DFT (PBE) gives tetragonal O5SiW in #107 (pressurized to 6 GPa) an atomic volume of 14.5 Å^3/atom. DFT (PBE) predicts that trigonal HgSeSn2Te2 in #164 has an atomic volume of 29.8 Å^3/atom. MACE-MPA-0 (machine-learned potential) gives monoclinic AuIn3Sn in #8 (-3% strain applied along the [010] axis) (remark: doubtful: it relaxed to a cell whose proportions differ from the given one's by over 8%) an atomic volume of 25.7 Å^3/atom. DFT-LDA gives B1 CCr an atomic volume of 8.0 Å^3/atom. DFT (PBEsol) predicts that tetragonal ordered Ta0.5Nb0.5C in #123 (pressurized to 5 GPa) has an atomic volume of 10.8 Å^3/atom. DFT (PBEsol) predicts that orthorhombic Ba2NbO6Sb in #38 (pressurized to 7.5 GPa) has an atomic volume of 14.0 Å^3/atom. PET-OMat-S (machine-learned potential) gives monoclinic ordered CeCl1.5Br1.5 in #6 (-2.4% strain applied along the [010] axis) an atomic volume of 29.4 Å^3/atom. DFT (PBE) predicts that rhombohedral CSi3 in #160 has an atomic volume of 14.8 Å^3/atom. Experimentally, SrTiO3 (Pm-3m) at ambient pressure has a volume of 11.85 Å³/atom (diffraction). rev-vdW-DF2 gives cubic SrTiO3 in Pm-3m (at 20 GPa) an atomic volume of 11.0 Å^3/atom. Experimentally, unstrained MgTe (P63mc) has a volume of 32.42 Å³/atom (diffraction). DFT (PBEsol) predicts that wurtzite MgTe (+2% strain applied along the [1-100] axis) has an atomic volume of 33.6 Å^3/atom. PBE+U gives AgAuV2O4 in Ama2 an atomic volume of 13.0 Å^3/atom. r²SCAN+SOC predicts that hexagonal AlC2Ti3 in #194 has an atomic volume of 12.7 Å^3/atom. DFT (PBE) predicts that monoclinic In2O3S3V2 in #5 ((001)-plane biaxial strain: -0.8%) has an atomic volume of 16.9 Å^3/atom. Experiment gives HgS (F-43m) a volume of 25.05 Å³/atom (diffraction). DFT (PBEsol) predicts that beta-HgS in F-43m has an atomic volume of 25.5 Å^3/atom. PET-OMat-S (machine-learned potential) predicts that rhombohedral AgCuNi4Sn2 in #166 (+0.75% strain applied along the [0001] axis) has an atomic volume of 14.1 Å^3/atom. DFT (PBE) predicts that tetragonal ordered NbMoGe0.5Si3.5 in #99 has an atomic volume of 14.4 Å^3/atom. rigid-ion Morse (force field) predicts that Mg2TiGeO6 in R3 (at 5 GPa) has an atomic volume of 10.0 Å^3/atom. PBE+U predicts that tetragonal CrCu2LiO3 in #136 has an atomic volume of 11.3 Å^3/atom. DFT (PBE) gives monoclinic Co4RuSi10 in #12 (+0.75% strain applied along the [010] axis) an atomic volume of 13.2 Å^3/atom. PET-MAD-S 1.6+D3(BJ) (machine-learned potential) predicts that tetragonal ordered W0.75Mo0.25Se3 in #75 (pressurized to 1 GPa) has an atomic volume of 26.5 Å^3/atom. In the lab, unstrained WSe2 (P63/mmc) shows a volume of 20.15 Å³/atom (diffraction). PBE+D3(BJ) predicts that 2H-WSe2 in P63/mmc (+2% uniaxial strain along [11-20]) has an atomic volume of 20.1 Å^3/atom. DFT-LDA gives trigonal ordered GaTe0.25Se0.25S0.5 in #156 ((0001)-plane biaxial strain: -0.8%) an atomic volume of 23.5 Å^3/atom. DFT (PBEsol) gives CaPbHf2O6 in P4/mmm an atomic volume of 13.6 Å^3/atom. MACE-MPA-0 (machine-learned potential) gives HfSnSe4 in P-4m2 an atomic volume of 25.7 Å^3/atom.